According to r2SCAN meta-GGA, NaNiAsO4 (R-3) has a magnetic moment of 0.00 μB/atom.

According to MACE-MPA-0 (machine-learned potential), Ca3Ti2SnO9 (Amm2) (remark: without LO-TO splitting) has a highest phonon wavenumber at q = 0 (without LO–TO splitting) of 836 cm⁻¹.

At the MACE-MPA-0 (machine-learned potential) level, PbVCO (P3m1) (+0.75% shear, axes [1-100] and [0001]) shows a strain energy per atom of 0.020 meV atom⁻¹ and a shear stress σ_s of 0.035 GPa.

According to GGA-PBEsol, CaCu5-type LaCo5 (P6/mmm) (-1.5% uniaxial strain along [1-100], other dimensions held) has a DOS near E_F (about ±0.2 eV) of 1.553 states/eV per atom, a spin polarisation of the electronic states near the Fermi level of -78.69 %, a highest spin moment of any atom of 1.433 μB, a strain energy per atom of 1.826 meV atom⁻¹ and a tension-positive uniaxial stress of -2.884 GPa. In experiments on unstrained LaCo5 (P6/mmm), the ordered moment is 1.76 μB (for Co, 293 K, time-of-flight neutron powder diffraction).

At the PBEsol+U level, MnGeO3 (R3c) (remark: not the ground state) shows a highest spin moment of any atom of 4.630 μB. When MnGeO3 (orthopyroxene (enstatite type), Pbca) is measured, the ordered moment is 4.04 μB (for Mn, 4.2 K, second Mn sublattice, neutron diffraction).

According to GGA-PBEsol, monoclinic HfO2 (P21/c) (at 5 GPa) has an atomic volume of 11.1 Å3/atom. In experiments on HfO2 (P21/c) at ambient pressure, the volume is 11.53 Å³/atom (diffraction).

According to vdW-DF-cx, ordered Mg0.5Zn0.5O (P3m1) ((10-10)-plane biaxial strain: -3%) has a harmonic mean of the directional hole effective masses of 1.222 mₑ, a strain energy per atom of 20.14 meV atom⁻¹ and a mean in-plane normal stress in the tension-positive convention of -11.39 GPa.

At the GGA-PBEsol level, LaRh3Ga2 (P6/mmm) ((0001)-plane biaxial strain: -2%) shows a mean in-plane normal stress in the tension-positive convention of -5.156 GPa.

According to rVV10, Ge2ScInS5 (P3m1) has an atomic volume of 22.5 Å3/atom.

According to rev-vdW-DF2, CuSnO2 (P4mm) has an a-axis lattice constant of 3.849 Å, a c-axis length of 4.196 Å, a mass per unit volume of 5.722 g/cm3, a ⟨d_NN⟩ of 2.031 Å, a distance from copper to the closest atom in its first coordination shell of 1.956 Å and a longest center-to-vertex distance in the Cu coordination polyhedron of 1.956 Å.

At the r2SCAN+rVV10 level, GaBNP (P3m1) shows an a-axis lattice constant of 2.574 Å, a c-axis length of 9.190 Å, a mass per unit volume of 3.952 g/cm3, a ⟨d_NN⟩ of 2.030 Å, a distance from gallium to the closest atom in its first coordination shell of 2.574 Å and a longest center-to-vertex distance in the Ga coordination polyhedron of 2.749 Å.

At the PBE+D3(BJ) level, MgB2I8 (P-3m1) shows an atomic volume of 39.2 Å3/atom.